Crystal  Space group  Case  Method  Remark  Result  experimental value
ScInN2  P4/mmm  -  PET-MAD-S 1.6 (machine-learned potential)  -  C44 134.7 GPa; Poisson's ratio from the Hill-averaged bulk and shear moduli 0.236; polycrystalline longitudinal sound velocity 7.469 km/s; polycrystalline shear wave velocity 4.390 km/s; Debye temperature derived from elastic moduli 633.1 K  -
MgZn4S5  R3m  -  SevenNet-l3i5 (machine-learned potential)  -  C44 22.41 GPa  -
intermetallic Co6Ag  P-3m1, #164  -  PET-OMat-S (machine-learned potential)  -  C44 49.36 GPa; Poisson's ratio from the Hill-averaged bulk and shear moduli 0.320; polycrystalline longitudinal sound velocity 5.290 km/s; polycrystalline shear wave velocity 2.723 km/s; Debye temperature derived from elastic moduli 397.4 K  -
cubic PbTiO3  Pm-3m  -  DFT (PBEsol)  -  C44 100.6 GPa; Poisson's ratio from the Hill-averaged bulk and shear moduli 0.279; polycrystalline longitudinal sound velocity 6.209 km/s; polycrystalline shear wave velocity 3.441 km/s; Debye temperature derived from elastic moduli 497.6 K  C44 = 62 GPa (cubic paraelectric, 783 K); PbTiO3 (phase not stated): Poisson's ratio = 0.2 (approximate, ceramic with PbTiO3 main phase); PbTiO3 (P4mm): Debye temperature = 337 K (polycrystal, calorimetric, specific heat)
Ge2Si9C  P3m1, #156  -  PET-MAD-S 1.6 (machine-learned potential)  -  C44 50.01 GPa  -
B2NP  P-6m2, #187  -  DFT (LDA)  -  C44 13.03 GPa; Poisson's ratio from the Hill-averaged bulk and shear moduli 0.281  -
CsAu3AsCl  P3m1  -  DFT (PBE)  -  C44 -1.15 GPa  -
Hg4SeTe3  P3m1, #156  -  SevenNet-l3i5 (machine-learned potential)  -  C44 9.87 GPa; Poisson's ratio from the Hill-averaged bulk and shear moduli 0.357; polycrystalline longitudinal sound velocity 2.594 km/s; polycrystalline shear wave velocity 1.223 km/s; Debye temperature derived from elastic moduli 124.7 K  -
HfGeN2  P4/mmm, #123  -  MACE-MPA-0 (machine-learned potential)  -  C44 16.16 GPa; Poisson's ratio from the Hill-averaged bulk and shear moduli 0.357; polycrystalline longitudinal sound velocity 4.881 km/s; polycrystalline shear wave velocity 2.301 km/s; Debye temperature derived from elastic moduli 337.8 K  -
strontium titanium lead oxide (Sr2TiPbO6)  P4/mmm, #123  -  MACE-MPA-0 (machine-learned potential)  -  C44 62.41 GPa  -
hafnium niobium chromium nitride (HfNbCrN3)  P3m1, #156  -  SevenNet-l3i5 (machine-learned potential)  -  C44 80.66 GPa; Poisson's ratio from the Hill-averaged bulk and shear moduli 0.379; polycrystalline longitudinal sound velocity 5.248 km/s; polycrystalline shear wave velocity 2.320 km/s; Debye temperature derived from elastic moduli 356.4 K  -
PbBaF2I2  R-3m, #166  -  RPBE  -  C44 -0.61 GPa  -
Au4CuAl5  P-6m2  -  MACE-MPA-0 (machine-learned potential)  doubtful: it relaxed to a cell whose proportions differ from the given one's by over 8%  C44 34.10 GPa  -
yttrium indium nitride (YInN2)  P4/mmm, #123  on the lattice of YScN2  DFT (PBEsol)  -  C44 113.1 GPa  -
RuTiCN  R3m, #160  -  PET-OMAD-S (machine-learned potential)  -  C44 33.40 GPa; Poisson's ratio from the Hill-averaged bulk and shear moduli 0.362; polycrystalline longitudinal sound velocity 6.997 km/s; polycrystalline shear wave velocity 3.249 km/s; Debye temperature derived from elastic moduli 509.2 K  -
In2SeS  P-6m2  -  PET-OMAD-S+D3(BJ) (machine-learned potential)  -  C44 16.76 GPa  -
scandium vanadium nitride (Sc3V3N8)  P-6, #174  -  PET-OMat-S (machine-learned potential)  -  C44 25.01 GPa  -
intermetallic TiTa2WCo8  P3m1, #156  -  MACE-MPA-0 (machine-learned potential)  -  C44 60.71 GPa; Poisson's ratio from the Hill-averaged bulk and shear moduli 0.345; polycrystalline longitudinal sound velocity 5.128 km/s; polycrystalline shear wave velocity 2.496 km/s; Debye temperature derived from elastic moduli 359.7 K  -
manganese iron copper antimonide (Mn2FeCuSb2)  R3m, #160  -  PET-OMat-S (machine-learned potential)  -  C44 39.80 GPa; Poisson's ratio from the Hill-averaged bulk and shear moduli 0.306; polycrystalline longitudinal sound velocity 4.405 km/s; polycrystalline shear wave velocity 2.328 km/s; Debye temperature derived from elastic moduli 297.1 K  -
L12 SnMg3  -  -  DFT (PBEsol)  -  C44 24.38 GPa; Poisson's ratio from the Hill-averaged bulk and shear moduli 0.263; polycrystalline longitudinal sound velocity 4.702 km/s; polycrystalline shear wave velocity 2.665 km/s; Debye temperature derived from elastic moduli 314.9 K  -
Zn2CdSeTe2  P3m1, #156  -  DFT (PBEsol)  -  C44 17.06 GPa; Poisson's ratio from the Hill-averaged bulk and shear moduli 0.324; polycrystalline longitudinal sound velocity 3.643 km/s; polycrystalline shear wave velocity 1.861 km/s; Debye temperature derived from elastic moduli 204.3 K  -
greenockite (CdS)  -  -  SevenNet-0+D3(BJ) (machine-learned potential)  -  C44 11.50 GPa; Poisson's ratio from the Hill-averaged bulk and shear moduli 0.396; polycrystalline longitudinal sound velocity 4.021 km/s; polycrystalline shear wave velocity 1.669 km/s; Debye temperature derived from elastic moduli 191.4 K  C44 = 15.04 GPa (hexagonal, single crystal, constant electric field), Poisson's ratio = 0.38 (hexagonal, 293 K, polycrystal average from single-crystal data), longitudinal speed of sound = 4.5 km/s (300 K), transverse speed of sound = 1800 m/s (hexagonal, point group 6mm, single crystal, shear mode), Debye temperature = 219.32 K (wurtzite, from elastic constants)
In2GaPAs2  P3m1  -  PET-MAD-S 1.6 (machine-learned potential)  -  C44 27.67 GPa; Poisson's ratio from the Hill-averaged bulk and shear moduli 0.284; calculated Vickers hardness (empirical relation) 4.619 GPa; polycrystalline longitudinal sound velocity 4.422 km/s; polycrystalline shear wave velocity 2.430 km/s; Debye temperature derived from elastic moduli 273.4 K  -
intermetallic LiRhSc2  Fm-3m, #225  -  DFT (PBEsol)  -  C44 28.62 GPa; Poisson's ratio from the Hill-averaged bulk and shear moduli 0.340; polycrystalline longitudinal sound velocity 5.309 km/s; polycrystalline shear wave velocity 2.613 km/s; Debye temperature derived from elastic moduli 339.4 K  -